With DFT-PBEsol, we obtain for Ti-site Bi in ilmenite nickel titanate (R-3) (dopant: Bi, 25%) (remark: not the ground state) a calculated widest gap near the Fermi level of 0.309 eV and a calculated gap between filled and empty levels of 0.000 eV.
Calculations on a neutral Sc vacancy (site 2 of 2) in scandium(III) sulfide (C2/c) (periodic cell with 30 atoms) with r2SCAN+SOC (remark: doubtful: the moment doesn't fit the electron count, so bands are partly filled on this k-mesh) yield a calculated widest gap near the Fermi level of 1.260 eV and a calculated gap between filled and empty levels of 0.000 eV. Measurements on undoped Sc2S3 (Fddd) find a band gap of 2.53 eV (powder, diffuse reflection spectroscopy).
Calculations on Ge1 Na1 P1 (R3m) with DFT-PBEsol yield a calculated widest gap near the Fermi level of 0.594 eV and a calculated gap between filled and empty levels of 0.594 eV.
Calculations on Sb-site Te in Al5 As5 Ga1 Sb1 (P3m1) (on 1 of 4 sublattice sites) with DFT-r2SCAN yield a calculated widest gap near the Fermi level of 0.907 eV and a calculated gap between filled and empty levels of 0.000 eV.
With HSE06+D3(BJ), we obtain for InGa3Se3S (R3m) a calculated widest gap near the Fermi level of 1.688 eV and a calculated gap between filled and empty levels of 1.688 eV.
Calculations on a neutral H vacancy (site 1 of 2) in α-CaB2H8 (Fddd) (44-atom cell) with GW (G0W0@HSE06) (remark: doubtful) yield a calculated widest gap near the Fermi level of 4.366 eV.
Calculations on a neutral Cu-on-Se antisite (site 2 of 2) in Cu2 S1 Se3 Si1 Zn1 (P1) (periodic cell with 40 atoms) with r2SCAN+SOC yield a calculated widest gap near the Fermi level of 0.676 eV and a calculated gap between filled and empty levels of 0.000 eV.
With DD-PBE0, we obtain for a neutral O vacancy in ZrSn2O6 (P-31m) (27-atom cell) a calculated widest gap near the Fermi level of 3.537 eV and a calculated gap between filled and empty levels of 3.537 eV.
With DFT-HSE06, we obtain for Bi substituting for Sb in CsNaSb (I4/mmm) (1 in 10) (remark: doubtful) a calculated widest gap near the Fermi level of 0.403 eV and a calculated gap between filled and empty levels of 0.403 eV.
Calculations on Mo-site W in molybdenum dinitride (P-6m2) (on 1 of 12 sublattice sites) with DFT-r2SCAN yield a calculated widest gap near the Fermi level of 1.059 eV and a calculated gap between filled and empty levels of 1.059 eV.
Calculations on a neutral Sc vacancy (3-fold site) in N2 Sc4 Se3 (C2/m) (periodic cell with 27 atoms) with DFT-HSE06 (remark: doubtful) yield a calculated widest gap near the Fermi level of 0.550 eV.
Calculations on Cd3 Hg2 S1 Te4 (R3m) with DFT-HSE06 yield a calculated widest gap near the Fermi level of 0.606 eV and a calculated gap between filled and empty levels of 0.606 eV.
Calculations on Pb-site Bi in 4H-lead iodide (P63mc) (dopant: Bi, 12.5%) with DFT-HSE06 (remark: doubtful: the run may have ended in a false, metastable or unconverged electronic or spin state) yield a calculated widest gap near the Fermi level of 2.232 eV, a calculated gap between filled and empty levels of 0.000 eV, a net spin moment of the cell of 0.500 μB and a largest spin moment on one atom of 0.242 μB. When PbI2 (P63mc) is measured, the optical gap is 2.55 eV (nanostructure, 4 nm, 4 K, exciton photoluminescence peak wavelength).
Calculations on In-site Al in wurtzite indium phosphide (P63mc) (on 1 of 24 sublattice sites) with DD-r2SCANH yield a calculated widest gap near the Fermi level of 1.748 eV and a calculated gap between filled and empty levels of 1.748 eV. When InP (P63mc) is measured, the band gap is 1.42 eV (nanostructure, 300 K, photoluminescence).
Calculations on Zr-site Nb in half-Heusler ZrPdGe (F-43m) (on 1 of 8 sublattice sites) with DFT (LDA) yield a calculated widest gap near the Fermi level of 0.749 eV and a calculated gap between filled and empty levels of 0.000 eV.
Calculations on a neutral H vacancy (2-fold site) in Cr1 H5 Rb2 (P4/mmm) (periodic cell with 32 atoms) with TM (remark: not the ground state) yield a calculated widest gap near the Fermi level of 0.767 eV and a calculated gap between filled and empty levels of 0.767 eV.
With DFT-r2SCAN, we obtain for Pb8S5Se3 (Pmm2) a calculated widest gap near the Fermi level of 0.640 eV and a calculated gap between filled and empty levels of 0.640 eV.
Calculations on Tl-site Cd in Br5 Sn2 Tl1 (Fmmm) (on 1 of 4 sublattice sites) with B1WC (remark: doubtful) yield a calculated widest gap near the Fermi level of 1.319 eV.
Calculations on Al-site In in rhombohedral BiAlO3 (R3c) (on 1 of 8 sublattice sites) with AM05 yield a calculated widest gap near the Fermi level of 2.776 eV and a calculated gap between filled and empty levels of 2.776 eV.
Calculations on Si-site P (site 2 of 5) in C7 Si5 Ti2 (R3m) (dopant: P, 5%) with TASK (remark: doubtful: the k-mesh, or the interpolation on it, may be too coarse) yield a calculated widest gap near the Fermi level of 1.656 eV.
Calculations on O-site C (6-fold site) in potassium niobate (Amm2) (on 1 of 18 sublattice sites) with DFT-HSE06 yield a calculated widest gap near the Fermi level of 2.272 eV, a calculated gap between filled and empty levels of 2.272 eV and a net spin moment of the cell of 2 μB.
With HISS, we obtain for a neutral O vacancy (site 2 of 3) in magnesium sulfate (Pmn21) (periodic cell with 24 atoms) a calculated widest gap near the Fermi level of 8.202 eV and a calculated gap between filled and empty levels of 8.202 eV.
Calculations on Mg1 Se7 Zn6 (R3m) with B1WC yield a calculated widest gap near the Fermi level of 2.341 eV and a calculated gap between filled and empty levels of 2.341 eV.
With DFT (LDA), we obtain for a neutral Li-on-Y antisite in LiYF4 (I41/a) (24-atom cell) (remark: doubtful: the cell, or its vacuum, may be too small for this result) a calculated widest gap near the Fermi level of 6.753 eV and a calculated gap between filled and empty levels of 0.313 eV. Measurements on undoped LiYF4 (scheelite, I41/a) find a band gap of 10.3 eV (single crystal).
With HSE06+D3(BJ), we obtain for Al-site Ge (site 1 of 3) in Al3 Ga4 In1 Se8 (P3m1) (on 1 of 12 sublattice sites) (remark: doubtful) a calculated widest gap near the Fermi level of 0.252 eV, a net spin moment of the cell of 0.500 μB and a largest spin moment on one atom of 0.105 μB.
With DFT-PBEsol, we obtain for a neutral Br-on-Pb antisite (site 2 of 2) in Br6 K1 Na1 Pb2 (R3) (periodic cell with 30 atoms) a calculated widest gap near the Fermi level of 1.468 eV and a calculated gap between filled and empty levels of 0.000 eV.
Calculations on a neutral O vacancy in Cu2 O8 Sr5 (I4/mmm) (periodic cell with 45 atoms) with DFT-HSE06 (remark: doubtful) yield a calculated widest gap near the Fermi level of 1.031 eV.
With revM06, we obtain for spinel ZnGa2O4 (Fd-3m) a calculated widest gap near the Fermi level of 6.570 eV and a calculated gap between filled and empty levels of 6.570 eV.
With mBEEF, we obtain for Al5 As2 Ga3 P6 (Pm) a calculated widest gap near the Fermi level of 1.912 eV and a calculated gap between filled and empty levels of 1.912 eV.
Calculations on Ag1 F6 V1 (C2/m) with DFT-r2SCAN yield a calculated widest gap near the Fermi level of 1.059 eV and a calculated gap between filled and empty levels of 1.059 eV.
Calculations on O-site Se (site 2 of 2) in bismuth phosphate (Cmcm) (dopant: Se, 6.25%) with r2SCANh+SOC (remark: doubtful: the cell isn't fully relaxed) yield a calculated widest gap near the Fermi level of 3.745 eV and a calculated gap between filled and empty levels of 3.745 eV. Experimentally, undoped BiPO4 (P21/c) has a band gap of 3.87 eV (powder, diffuse reflectance).
Calculations on O-site F (site 2 of 4) in Ca1 Ge2 Mn1 O7 (C2) (on 1 of 21 sublattice sites) with DFT-HSE06 yield a calculated widest gap near the Fermi level of 2.754 eV, a calculated gap between filled and empty levels of 2.754 eV, a net spin moment of the cell of 10 μB and a largest spin moment on one atom of 3.468 μB.